Computed values

MACE-MPA-0+D3(BJ) (machine-learned potential) gives BSb [F-43m] a volume of 18.3 Å³ per atom. PBEsol gives ordered Cd$_{0.5}$Hg$_{0.5}$S [F$\bar{4}$3m, cubic] a volume of 25.1 Å³ per atom. LDA gives ordered AgIn$_{0.5}$Ga$_{0.5}$Te$_2$ [Aem2, orthorhombic] a volume of 30.6 Å³ per atom. PBEsol predicts that alpha-WO$_3$ [P4/ncc, tetragonal] has a volume of 13.6 Å³ per atom. Experiment gives it a volume of 13.74 Å³/atom (diffraction).